Computed values

formula	symmetry	case	method	remark	result	measured
Y2Zr2Se3S3	Pm	-	r2SCAN meta-GGA	doubtful	density of states within about 0.2 eV of the Fermi level 0.267 states/eV per atom	-
HfTaW6S12Se4	Imm2	at 1 GPa	r2SCAN meta-GGA	-	density of states within about 0.4 eV of the Fermi level 0.166 states/eV per atom	-
trigonal Ti2SnSe6	P-31m	-	DFT-LDA	-	density of states within about 0.2 eV of the Fermi level 0.390 states/eV per atom	-
triclinic C16H4F6P2Te2	P-1	-	vdW-DF	-	mean electron effective mass 5.93 m_e	-
VRh	P4/mmm	+1% uniaxial strain along [100]	HSE06 hybrid DFT	-	volume 13.2 Å³/atom	unstrained VRh (P4/mmm): volume 13.58 Å³/atom (diffraction)
tetragonal BeHg4Te5	I-4	-	mBJ	-	calculated smallest direct gap 0.611 eV	-
tetragonal Au3Mg	I4/mmm	-	SevenNet-0 (machine-learned potential)	-	volume 17.9 Å³/atom	Au3Mg (Cmcm): volume 16.92 Å³/atom (diffraction)
PtC2O4	P21/c	-	CAM-B3LYP	-	calculated band gap 5.91 eV	-